Calculated properties

| Compound | Symmetry | Case | Method | Remark | Result | measured |
|---|---|---|---|---|---|---|
| Ga4Al4As7Sb | Cm | neutral Al vacancy (site 4 of 4), 32-atom cell | r²SCAN+rVV10 | - | net magnetic moment of the simulation cell (spin only) 1.087 μB; highest spin magnetic moment among all atomic sites 0.283 μB | - |
| CsGeBiBr6 | P312 | - | PET-MAD-S 1.6 (machine-learned potential) | - | formation energy -1.2 eV atom⁻¹ | - |
| MnFe2Ni | P3m1 | (11-20) slab, t_film = 4.9 Å | r²SCAN | - | density of electronic states g(E) within roughly 0.2 eV on either side of the Fermi level 0.699 states/eV per atom; DOS spin polarization near EF -50.51 %; highest spin magnetic moment among all atomic sites 4.208 μB | - |
| AgBGeO4 | I-4 | (100) slab, t_film = 9.7 Å | GGA-PBEsol | - | ionization potential (IP) 5.4 eV | - |
| Ge2SSe | Pmc21 | sheet, 3 layers | rev-vdW-DF2 | doubtful | CBM effective mass 1.76 m₀ | - |
| Pt2Ag3 | I4/mmm | - | SevenNet-l3i5 (machine-learned potential) | - | volume per atom 17 Å3/atom | - |
| anatase-type ZrO2 | - | (110) slab, t_film = 5.7 Å | DFT-LDA | - | ionization potential (IP) 7.0 eV | - |
| CdGa2SiO6 | P-3m1 | - | r²SCAN | - | theoretical maximum gap around the Fermi energy 1.084 eV; theoretical energy of the lowest unoccupied state relative to the highest occupied state 1.084 eV | - |
| Ti2Mo3 | C2/m | (100) slab, t_film = 6.3 Å | r²SCAN | - | nearest-neighbor distance averaged over all atoms 2.578 Å; separation of the film's two opposite outermost atomic planes 4.766 Å; shortest interatomic distance 2.491 Å | - |
| BaPtZn | P-6m2 | (11-20) slab, t_film = 4.4 Å | HISS | - | work function 2.6 eV | - |
| Zr6MnS2 | P31m | neutral Vac_S defect, supercell of 27 atoms | r²SCAN | - | density of electronic states g(E) within roughly 0.4 eV on either side of the Fermi level 0.782 states/eV per atom; DOS spin polarization near EF 0.74 %; highest spin magnetic moment among all atomic sites 1.933 μB | - |
| laurionite-type HPbOI | - | (010) slab, t_film = 4.2 Å | r²SCAN+rVV10 | - | ionization potential (IP) 5.6 eV | - |
| La2NBi | - | film, in (100) orientation,, around 7 angstroms thick, outermost lanthanum swapped out for indium | GGA-PBEsol | - | nearest-neighbor distance averaged over all atoms 2.459 Å; thickness t measured between outermost atomic centres 5.032 Å; shortest interatomic distance between a substituted site and the remainder of the film 2.313 Å | - |
| Ga2AlN3 | P3m1 | C substituting for N (site 2 of 6), 4.17% C | r²SCAN | - | theoretical maximum gap around the Fermi energy 2.358 eV; theoretical energy of the lowest unoccupied state relative to the highest occupied state 0.000 eV | Ga2AlN3 (alloy, P63mc): band gap = 4.09 eV (film, photoluminescence peak) |
| Fr3As | P6_3/mmc | - | r²SCAN+D4 | doubtful: the average over energy may be far from the value at the Fermi level itself, and can even change the other way | density of electronic states g(E) within roughly 0.4 eV on either side of the Fermi level 0.703 states/eV per atom | - |
| MoCo3Ni4 | I4/mmm | (100) surface, 6.9 Å film | HISS | - | total magnetic moment per atom 1.3 Bohr magnetons per atom | - |